Computed values

HSE12s gives MnPt3Ni4 (space group P4/mmm) (-0.5% biaxial strain in the (001) plane) (remark: not the ground state) a near-Fermi-level density of states (DOS, window half-width ≈ 0.2 eV) of 0.303 states/eV per atom, a near-E_F spin polarization of -35.01 % and a largest local magnetic moment (spin contribution) of 4.073 Bohr magnetons. DFT-LDA gives Ga3Co4Cr (space group No. 123) (at 4 GPa) a near-Fermi-level density of states (DOS, window half-width ≈ 0.2 eV) of 0.735 states/eV per atom, a near-E_F spin polarization of 54.44 %, a largest local magnetic moment (spin contribution) of 1.372 Bohr magnetons, a MAE (positive for easy axis) of 0.034 meV/atom, a volumetric magnetocrystalline anisotropy K_mc (positive for easy axis, negative for easy plane) of 0.508 MJ/m³ and an orbital moment of the most magnetic element of 0.006 Bohr magnetons. r2SCAN meta-GGA gives Ge6Si3C (space group No. 160) (-1.2% biaxial strain in the (0001) plane) a near-Fermi-level density of states (DOS, window half-width ≈ 0.2 eV) of 0.050 states/eV per atom, an elastic strain energy of 3.869 meV/atom and a mean biaxial stress (tension positive) of -2.593 GPa. rMS-RPBEl predicts that AgAu2Sb (space group No. 123) (remark: doubtful) has a near-Fermi-level density of states (DOS, window half-width ≈ 0.2 eV) of 0.371 states/eV per atom. BLYP predicts that PdCuSn6 (space group R-3) (on the lattice of PdAuSn6) (remark: doubtful) has a near-Fermi-level density of states (DOS, window half-width ≈ 0.2 eV) of 0.461 states/eV per atom. WC gives LaRu2AsP (space group I4mm) a near-Fermi-level density of states (DOS, window half-width ≈ 0.2 eV) of 0.511 states/eV per atom. AM05 predicts that Hf2TlC (space group P63/mmc) has a near-Fermi-level density of states (DOS, window half-width ≈ 0.2 eV) of 0.248 states/eV per atom. OFR2 predicts that ordered Sn0.3Ge0.7 (space group No. 119) has a near-Fermi-level density of states (DOS, window half-width ≈ 0.2 eV) of 0.084 states/eV per atom. WC predicts that WTa2B6 (space group No. 166) (-2% uniaxial strain along [11-20]) has a near-Fermi-level density of states (DOS, window half-width ≈ 0.2 eV) of 0.349 states/eV per atom. WC gives Ti5WCo4 (space group P4/mmm) a near-Fermi-level density of states (DOS, window half-width ≈ 0.2 eV) of 1.048 states/eV per atom. r2SCAN meta-GGA gives Ni3CrS4 (space group No. 215) a near-Fermi-level density of states (DOS, window half-width ≈ 0.2 eV) of 1.077 states/eV per atom. r2SCAN meta-GGA predicts that MoTaCN (space group No. 156) has a near-Fermi-level density of states (DOS, window half-width ≈ 0.2 eV) of 0.261 states/eV per atom. r2SCAN meta-GGA predicts that Sn6InCu (space group No. 148) (-2.4% uniaxial strain along [1-100]) (remark: doubtful) has a near-Fermi-level density of states (DOS, window half-width ≈ 0.2 eV) of 0.377 states/eV per atom and an elastic strain energy of -11.75 meV/atom. DFT-LDA predicts that Ni3MnSc2 (space group No. 65) (+1.6% uniaxial strain along [001], other dimensions held) has a near-Fermi-level density of states (DOS, window half-width ≈ 0.2 eV) of 0.748 states/eV per atom, a near-E_F spin polarization of -27.10 % and a largest local magnetic moment (spin contribution) of 3.261 Bohr magnetons. GGA-PBEsol predicts that Ga4Rh2Zr3 (space group No. 174) (at 4 GPa) has a near-Fermi-level density of states (DOS, window half-width ≈ 0.2 eV) of 0.343 states/eV per atom. DFT-LDA gives Co4Cu5Ni (space group P2/m) (+1.6% uniaxial strain along [100]) a near-Fermi-level density of states (DOS, window half-width ≈ 0.2 eV) of 1.200 states/eV per atom, a near-E_F spin polarization of -66.20 % and a largest local magnetic moment (spin contribution) of 1.647 Bohr magnetons. r2SCAN meta-GGA gives Co2Cu2Ni3 (space group Cm) a near-Fermi-level density of states (DOS, window half-width ≈ 0.2 eV) of 0.809 states/eV per atom, a near-E_F spin polarization of -63.25 % and a largest local magnetic moment (spin contribution) of 2.006 Bohr magnetons. GGA-PBEsol predicts that NbZrSr2O6 (space group No. 225) has a near-Fermi-level density of states (DOS, window half-width ≈ 0.2 eV) of 0.202 states/eV per atom. r2SCAN meta-GGA predicts that Bi2Sc2Rb2Se (space group No. 139) has a near-Fermi-level density of states (DOS, window half-width ≈ 0.2 eV) of 0.212 states/eV per atom. GGA-PBEsol predicts that Mn (space group Im-3m) (at 10 GPa) has a near-Fermi-level density of states (DOS, window half-width ≈ 0.2 eV) of 1.955 states/eV per atom, a mean magnitude of the group velocity on the Fermi surface of 3.115 10⁵ m/s, a near-E_F spin polarization of 27.85 % and a largest local magnetic moment (spin contribution) of 0.530 Bohr magnetons. As measured, Mn (I-43m) at ambient pressure has an ordered moment of 0.2 μB (for Mn). DFT-LDA gives In2O2Te (space group No. 139) a near-Fermi-level density of states (DOS, window half-width ≈ 0.2 eV) of 0.211 states/eV per atom. r2SCAN meta-GGA gives Cu3Pd5 (space group No. 107) (on the lattice of Ag5Cu3) a near-Fermi-level density of states (DOS, window half-width ≈ 0.2 eV) of 0.983 states/eV per atom, an isotropic shear modulus μ (Hill approximation) of 34.05 GPa, a polycrystalline Young's modulus (Hill) of 91.51 GPa, a c11 of 126.0 GPa, a c12 of 77.93 GPa and a c13 of 88.35 GPa. DFT-LDA gives Cd3Au4Zr2 (space group No. 12) a near-Fermi-level density of states (DOS, window half-width ≈ 0.2 eV) of 0.442 states/eV per atom. DFT-LDA predicts that Hf2S3Te (space group P3m1) has a near-Fermi-level density of states (DOS, window half-width ≈ 0.2 eV) of 0.254 states/eV per atom. vdW-DF-C09 predicts that Rh3Mn2As (space group No. 164) (on the lattice of Mn2Rh3Sb) has a near-Fermi-level density of states (DOS, window half-width ≈ 0.2 eV) of 0.622 states/eV per atom, a near-E_F spin polarization of 11.95 % and a largest local magnetic moment (spin contribution) of 3.783 Bohr magnetons. r2SCAN meta-GGA predicts that InCu2RhSc4 (space group No. 166) (at 4 GPa) has a near-Fermi-level density of states (DOS, window half-width ≈ 0.2 eV) of 0.590 states/eV per atom. r2SCAN+rVV10 predicts that Zn3Ni2Nb (space group No. 123) has a near-Fermi-level density of states (DOS, window half-width ≈ 0.2 eV) of 0.489 states/eV per atom. DFT-LDA gives In2Ni3Se2 (space group No. 166) a near-Fermi-level density of states (DOS, window half-width ≈ 0.2 eV) of 0.539 states/eV per atom. AM05 gives NiRu3W2 (space group No. 8) a near-Fermi-level density of states (DOS, window half-width ≈ 0.2 eV) of 1.075 states/eV per atom. r2SCAN meta-GGA gives Fe5CoNi (space group Cm) (-3% biaxial strain in the (100) plane) a near-Fermi-level density of states (DOS, window half-width ≈ 0.2 eV) of 0.644 states/eV per atom, a near-E_F spin polarization of -61.49 %, a largest local magnetic moment (spin contribution) of 2.873 Bohr magnetons, an elastic strain energy of 21.94 meV/atom and a mean biaxial stress (tension positive) of -9.799 GPa. TPSS gives Cu5SnSi (space group P4/mmm) (-3% uniaxial strain along [110]) a near-Fermi-level density of states (DOS, window half-width ≈ 0.2 eV) of 0.284 states/eV per atom. r2SCAN meta-GGA gives Ti2VSi2C5 (space group No. 156) (-1.5% biaxial strain in the (11-20) plane) a near-Fermi-level density of states (DOS, window half-width ≈ 0.2 eV) of 0.374 states/eV per atom, a near-E_F spin polarization of 52.07 % and a largest local magnetic moment (spin contribution) of 0.429 Bohr magnetons.